We ran evGW0@PBEsol on substitutional Cd on the Hg site (3-fold site) in BaHgSe2 [Pmc21] (25% Cd) and found that its calculated widest gap near the Fermi level is 1.754 eV and its calculated gap between filled and empty levels is 1.754 eV. Experiment gives undoped BaHgSe2 (Pmc21) a band gap of 1.56 eV (optical diffuse reflectance spectroscopy).